{"formula": "Zn3SeS2", "sg": "Cc", "case": "(010) surface", "xc": "band alignment in G0W0 (on r²SCAN's bands)", "G0W0 ionization potential [eV]": 7.13, "depth of the G0W0 quasiparticle conduction band edge below the vacuum level [eV]": 3.76, "E_CBM − E(H⁺/H₂) at pH 7 (G0W0, vacuum energy scale) [eV]": 0.26, "depth of the G₀W₀ valence band maximum below the water oxidation level at pH 7 [eV]": 1.88, "limiting driving force for water splitting at pH 7 on the most stable surface (G0W0) [eV]": 0.26}
{"formula": "beta-GaS", "sg": "P63/mmc", "case": "(0001) surface", "xc": "band alignment in G0W0 (on r²SCAN's bands)", "G0W0 ionization potential [eV]": 6.66, "depth of the G0W0 quasiparticle conduction band edge below the vacuum level [eV]": 3.91, "observed": "GaS (P63/mmc): ionisation energy = 6.5 eV (ultraviolet photoemission in ultrahigh vacuum)"}
{"formula": "B6As (boron subarsenide)", "sg": "R-3m, No. 166", "case": "(0001) surface", "xc": "band alignment in G0W0 (on r²SCAN's bands)", "remark": "a learned potential puts a cut that couldn't be used 0.38 J/m² lower", "G0W0 ionization potential [eV]": 7.35, "depth of the G0W0 quasiparticle conduction band edge below the vacuum level [eV]": 3.78}
{"formula": "silver scandium chloride (Ag3ScCl6)", "sg": "R-3, No. 148", "case": "(0001) surface, atoms: as cut", "xc": "band alignment in G0W0 (on r²SCAN's bands)", "G0W0 ionization potential [eV]": 6.32, "depth of the G0W0 quasiparticle conduction band edge below the vacuum level [eV]": 1.32}